## CsHgCl3 [P3221]
GGA-PBE results
magnetic moment per atom: 0.0 μB/atom

## LiVMoCl6 [P312]
r2SCAN+U results
enthalpy of formation: -1.5 eV/atom

## Sr2CrRuO6 [Fm-3m]
GGA-PBE results
enthalpy of formation: -2.1 eV/atom

## TlLaTe4 [P4/nbm]
r2SCAN+rVV10 results
density: 6.79 g/cm³
cohesive energy of the solid: 3.67 eV/atom

## Li2PbSiS4 [I-42m]
HSE results
calculated smallest valence-to-conduction band separation at the same k-point: 3.12 eV
calculated Eg (with SOC): 2.21 eV
measured: band gap 2.51 eV (tetragonal)

## Co2SiP [P21/c]
r²SCAN results
enthalpy of formation: -0.5 eV/atom

## Y3CBr3 [R-3]
r2SCAN+rVV10 results
remark: the magnetic order is undecided
maximum on-site magnetic moment: 0.06 μB
net magnetization: 0.04 T
unsigned degree of spin polarisation at EF: 7 %
FM stabilisation energy against the most favourable competing order: 2 meV per magnetic atom

## SrBeF4 [I41/a]
r2SCAN0 results
magnetic moment per atom: 0.0 μB/atom

## Li3SbO4 [C2/c]
r²SCAN results
enthalpy of formation: -2.0 eV/atom

## Sr4Sn3VO12 [P21/c]
r2SCAN+U results
enthalpy of formation: -2.7 eV/atom

## RbRhF3 [Pm-3m]
r²SCAN results
density: 5.32 g/cm³
energy relative to competing phases: 153 meV per atom
cohesive energy of the solid: 3.85 eV/atom
total DOS at the Fermi energy: 0.12 per eV per atom

## CsHoF4 [P4/mmm]
r2SCAN+rVV10 results
remark: 4f moments left out
magnetic moment per atom: 0.0 μB/atom

## MnPdAu [P4/nmm]
r²SCAN results
magnetic moment per atom: 0.0 μB/atom

## Rb2PtF6 [P-3m1]
HSE results
calculated VBM–CBM gap: 4.9 eV

## KNi2Ge2 [I4/mmm], spin polarization neglected
r2SCAN+rVV10 results
enthalpy of formation: -0.2 eV/atom

## Hf5Bi [P-62m]
r²SCAN results
density: 13.52 g/cm³
energy relative to competing phases: 114 meV per atom
cohesive energy of the solid: 5.67 eV/atom
total DOS at the Fermi energy: 1.12 per eV per atom

## TaTeBr3 [P2/c]
r2SCAN+D4 results
enthalpy of formation: -0.9 eV/atom

## Li4CaO3 [R-3m]
r2SCAN+U ΔSCF, scaled to measurement results
lowest Eu²⁺ 4f–5d absorption energy: 1.95 eV
spectral position of the Eu(II) 5d-4f emission: 1.65 eV

## cubic TlMnCl3
HSE results
calculated smallest valence-to-conduction band separation at the same k-point: 5.20 eV
density: 4.71 g/cm³
measured: TlMnCl3 (phase not stated): density 4.76 g/cm³ (immersion in toluene)

## GdRh3Pb2 [P-3m1]
r²SCAN results
density: 12.72 g/cm³
energy relative to competing phases: 59 meV per atom
cohesive energy of the solid: 4.71 eV/atom
total DOS at the Fermi energy: 0.65 per eV per atom

## Cs2CoVF6 [Pmma]
r2SCAN+U results
calculated smallest valence-to-conduction band separation at the same k-point: 1.59 eV

## NaCr2F6 [P-31c]
GGA-PBE results
magnetic moment per atom: 0.8 μB/atom

## Cs2CuF6 [I4/mmm]
r²SCAN results
volume per atom: 20 Å3/atom
measured: Cs2CuF6 (Fm-3m): volume 19.41 Å³/atom (diffraction)

## Sr2CaNbN3 [P21/m]
r²SCAN results
magnetic moment per atom: 0.0 μB/atom

## GdPtSi [P63/mmc]
r²SCAN results
enthalpy of formation: -1.2 eV/atom

## ScTiPb [I4/mmm]
GGA-PBE results
magnetic moment per atom: 0.5 μB/atom

## FeOF [P-6m2]
r2SCAN+U results
maximum on-site magnetic moment: 3.84 μB
net magnetization: 0.00 T
FM stabilisation energy against the most favourable competing order: -268.8 meV per magnetic atom
measured: FeOF (tetragonal, P42/mnm): ordered moment 4.8 μB (for Fe, neutron diffraction)

## La5Ni2Sn [I4/mcm]
r²SCAN results
energy relative to competing phases: 30 meV per atom
total DOS at the Fermi energy: 0.78 per eV per atom

## Li2TcBr6 [P-31m]
r2SCAN+rVV10 results
density: 4.51 g/cm³
energy relative to competing phases: 51 meV per atom
cohesive energy of the solid: 3.12 eV/atom

## NaFeO(SO4) [C2/c]
r²SCAN results
maximum on-site magnetic moment: 3.61 μB
net magnetization: 0.00 T
FM stabilisation energy against the most favourable competing order: -250 meV per magnetic atom

## Cr6ThO8 [Cmmm]
HSE results
calculated VBM–CBM gap: 3.0 eV

## Ga2HfTe4 [R-3m]
r²SCAN results
enthalpy of formation: -0.7 eV/atom